Calculated properties

[GGA-PBEsol] delafossite CuScO2 in R-3m: Hill-averaged shear modulus GH = 46.23 GPa, Hill-averaged Young's modulus = 125.6 GPa, C11 = 217.2 GPa, C12 = 72.29 GPa, C13 = 108.8 GPa, C33 = 392.2 GPa
[PET-OMAD-S (machine-learned potential)] LuPd2Si2 in I4/mmm: Hill-averaged shear modulus GH = 42.24 GPa, Hill-averaged Young's modulus = 114.7 GPa, C11 = 171.4 GPa, C12 = 92.56 GPa, C13 = 123.0 GPa, C33 = 209.8 GPa
[PET-OMAD-S (machine-learned potential)] cubic boron arsenide: Hill-averaged shear modulus GH = 107.7 GPa, Hill-averaged Young's modulus = 254.7 GPa, C11 = 243.3 GPa, C12 = 78.90 GPa, C44 = 129.1 GPa, largest normal-mode wavenumber at the simulation cell's Brillouin-zone center = 727.5 cm⁻¹ [experiment: shear modulus = 128 GPa (zincblende, single crystal, averaged), Young's modulus = 388 GPa (cubic, single crystal), C11 = 285 GPa (cubic, single crystal, 298 K), C12 = 79.5 GPa (cubic, single crystal, 298 K), C44 = 149 GPa (cubic, single crystal, 298 K)]
[GGA-PBEsol] zinc-blende beryllium selenide, P = 5 GPa: Hill-averaged shear modulus GH = 57.44 GPa, Hill-averaged Young's modulus = 144.4 GPa, C11 = 152.2 GPa, C12 = 72.34 GPa, C44 = 73.29 GPa
[PET-OMAD-S (machine-learned potential)] corundum-type indium sulfide: Hill-averaged shear modulus GH = 24.30 GPa, Hill-averaged Young's modulus = 65.97 GPa, C11 = 121.1 GPa, C12 = 69.73 GPa, C13 = 52.38 GPa, C33 = 107.8 GPa
[PET-OMAD-S (machine-learned potential)] zirconium monotelluride (ZrTe) in P-6m2: Hill-averaged shear modulus GH = 64.27 GPa, Hill-averaged Young's modulus = 158.7 GPa, C11 = 144.3 GPa, C12 = 52.17 GPa, C13 = 81.11 GPa, C33 = 210.5 GPa
[PET-OMAD-S (machine-learned potential)] ZrGeC2 in P3m1: Hill-averaged shear modulus GH = 48.66 GPa, Hill-averaged Young's modulus = 131.6 GPa, C11 = 249.5 GPa, C12 = 91.33 GPa, C13 = 107.4 GPa, C33 = 219.9 GPa
[PET-OMAD-S (machine-learned potential)] cubic barium fluoride: Hill-averaged shear modulus GH = 22.16 GPa, Hill-averaged Young's modulus = 59.55 GPa, C11 = 91.56 GPa, C12 = 49.37 GPa, C44 = 22.90 GPa, Poisson's ratio (Voigt–Reuss–Hill average) = 0.344 [experiment: shear modulus = 25.1 GPa (fluorite), Young's modulus = 65 GPa (cubic, polycrystal, 293 K), C11 = 90 GPa (300 K), C12 = 40 GPa (single crystal, 300 K, adiabatic), C44 = 25.7 GPa (at 298 K, by ultrasonic pulse superposition, on a single crystal), Poisson's ratio = 0.31 (cubic, polycrystal, 293 K)]
[r²SCAN] YTiSn in P4/nmm: Hill-averaged shear modulus GH = 42.97 GPa, Hill-averaged Young's modulus = 109.5 GPa, C11 = 119.1 GPa, C12 = 75.54 GPa, C13 = 46.95 GPa, C33 = 152.5 GPa
[PET-OMat-S (machine-learned potential)] Ti2TaRu3 in P4/mmm: Hill-averaged shear modulus GH = 89.56 GPa, Hill-averaged Young's modulus = 236.4 GPa, C11 = 346.5 GPa, C12 = 135.0 GPa, C13 = 166.2 GPa, C33 = 338.6 GPa
[PET-OMAD-S (machine-learned potential)] LuTiN2 in P4/mmm: Hill-averaged shear modulus GH = 179.0 GPa, Hill-averaged Young's modulus = 414.7 GPa, largest normal-mode wavenumber at the simulation cell's Brillouin-zone center = 617.4 cm⁻¹, enthalpy of mixing ΔH_mix from the Fm-3m end members LuN and TiN = 124.2 meV atom⁻¹, Poisson's ratio (Voigt–Reuss–Hill average) = 0.158, polycrystalline P-wave velocity = 6.786 km s⁻¹
[PET-OMAD-S (machine-learned potential)] IrPd in P4/mmm: Hill-averaged shear modulus GH = 127.2 GPa, Hill-averaged Young's modulus = 330.9 GPa, largest normal-mode wavenumber at the simulation cell's Brillouin-zone center = 238.3 cm⁻¹, mixing energy relative to Pd and Ir in the Fm-3m structure = 174.0 meV atom⁻¹, Poisson's ratio (Voigt–Reuss–Hill average) = 0.301, polycrystalline P-wave velocity = 5.055 km s⁻¹